At the HSE06 hybrid DFT level, Ba2SnTiO6 (space group P4/mmm) (started as P4/mmm) shows a computed smallest valence-to-conduction band gap at the same k-point of 4.188 eV.
At the rSCAN level, rutile TaO2 (under 9 GPa pressure) shows an electronic DOS in a window of about ±0.2 eV centered on the Fermi energy of 0.358 states/eV per atom.
At the MACE-MPA-0 (machine-learned potential) level, zinc-blende GaAs (space group F-43m) shows a shear modulus (VRH average) of 33.21 GPa, a polycrystalline Young's modulus (Hill) of 85.06 GPa, a C11 of 91.98 GPa, a C12 of 50.91 GPa and a C44 of 45.84 GPa. Experiment gives it a shear modulus of 46.6 GPa, a Young's modulus of 116 GPa, a C11 of 119 GPa (300 K), a C12 of 56.6 GPa (zincblende) and a C44 of 59.52 GPa (zincblende, single crystal, 298 K, adiabatic).
According to RPBE, Cs2ReCl6 (space group #225) has a shear modulus (VRH average) of 4.38 GPa, a polycrystalline Young's modulus (Hill) of 11.28 GPa, a C11 of 13.93 GPa, a C12 of 6.39 GPa, a C44 of 4.83 GPa and a largest local magnetic moment (spin contribution) of 2.334 Bohr magnetons.
At the DFT (PBE) level, rutile TiO2 (space group P42/mnm) (+3% biaxial strain in the (001) plane, other dimensions held) shows a ΔE vs. the undeformed cell of 22.27 meV/atom and a mean in-plane stress σ∥ (positive = tensile) of 10.30 GPa.
According to r2SCAN meta-GGA, Si4CSn3 (space group #6) (uniaxial strain ε = +1% along [010]) has an electronic DOS in a window of about ±0.2 eV centered on the Fermi energy of 0.168 states/eV per atom, a ΔE vs. the undeformed cell of 0.766 meV/atom and a longitudinal stress in uniaxial tension (+) or compression (−) of 1.099 GPa.
According to PBE+D3(BJ), NbWSe3Te (space group P3m1) (-1.5% biaxial strain in the (0001) plane) has an electronic DOS in a window of about ±0.2 eV centered on the Fermi energy of 0.798 states/eV per atom, a ΔE vs. the undeformed cell of 6.230 meV/atom and a mean in-plane stress σ∥ (positive = tensile) of -2.522 GPa.
According to DFT-LDA, CeRu2Si2 (space group #139) (remark: doubtful) has an electronic DOS in a window of about ±0.2 eV centered on the Fermi energy of 0.990 states/eV per atom.
According to DFT (PBEsol), ordered GaAs0.8Sb0.2 (space group #44) ((010) in-plane biaxial strain of +0.5%) has an atomic volume of 24.0 A^3/atom.
At the PBE+D3 level, ordered CdS0.4Se0.6 (space group #12) (shear strain of +2.25% between the [100] and [010] directions) shows a computed band gap Eg of 0.00 eV.
At the DFT-LDA level, CsCd4P3 (space group #166) (remark: without LO-TO splitting) shows a maximum zone-center phonon frequency (no LO-TO splitting) of 292 cm^-1.
According to DFT (PBEsol), CuAu-I Ga0.5Al0.5As (remark: doubtful) has an average high-frequency dielectric constant of 11.62.
According to DFT (PBE), CoNiGe2 (space group Pmc21) (+1.5% biaxial strain in the (100) plane, other dimensions held) has an average nearest-neighbor distance of 2.363 Å, a minimum first-shell distance around Co of 2.356 Å and a distance from cobalt to the furthest atom in its first coordination sphere of 2.928 Å.
At the DFT-LDA level, ZnSnP2 (space group #43) (ordered, space group I-4) shows an atomic volume of 21.8 A^3/atom.
According to rev-vdW-DF2, GeBr4 (space group #14) has an atomic volume of 34.3 A^3/atom. In the lab, it shows a volume of 34.68 Å³/atom (93 K, diffraction).
At the AM05 level, ThPdSn (space group F-43m) shows a me* of 0.23 m0.
At the DFT-LDA level, cubic GeTiO3 (remark: without LO-TO splitting) shows a maximum zone-center phonon frequency (no LO-TO splitting) of 607 cm^-1.
According to DFT (PBEsol), La2Ni4Zn3Ge3 (space group P6/mmm) (+2.4% biaxial strain in the (0001) plane, other dimensions held) has an electronic DOS in a window of about ±0.4 eV centered on the Fermi energy of 0.577 states/eV per atom, a ΔE vs. the undeformed cell of 12.91 meV/atom and a mean in-plane stress σ∥ (positive = tensile) of 5.127 GPa.
At the MACE-MPA-0 (machine-learned potential) level, Hg6S5Te (space group #156) shows an E_form of -0.12 eV per atom.
At the DFT (PBEsol) level, MnAu2 (space group #139) ((001) in-plane biaxial strain of +1.5%) shows a net magnetization of 1.32 μB/atom. When unstrained MnAu2 (tetragonal, I4/mmm) is measured, the saturation moment per atom is 1.16 μB (in a saturating field, field-induced ferromagnetic state, extrapolated to infinite field and 0 K, magnetization).
According to r2SCAN meta-GGA, TmNiAs (space group F-43m) (on the lattice of TmNiSb) has an electronic DOS in a window of about ±0.2 eV centered on the Fermi energy of 2.924 states/eV per atom, a mean magnitude of the group velocity on the Fermi surface of 0.462 10⁵ m/s, a spin polarization ratio near the Fermi energy of -93.55 % and a largest local magnetic moment (spin contribution) of 1.626 Bohr magnetons.
According to GLLB-SC, WMoSe4 (space group P-6m2) has a me* of 0.50 m0.
At the PBE+D3(BJ) level, ordered Mo0.25W0.75S2 (space group #44) (remark: doubtful) shows a me* of 0.55 m0.
According to DFT-LDA, Mn2CoPd (space group #123) (uniaxial strain ε = -1% along [001]) has an electronic DOS in a window of about ±0.2 eV centered on the Fermi energy of 0.663 states/eV per atom, a mean magnitude of the group velocity on the Fermi surface of 3.032 10⁵ m/s, a spin polarization ratio near the Fermi energy of 45.32 % and a largest local magnetic moment (spin contribution) of 3.366 Bohr magnetons.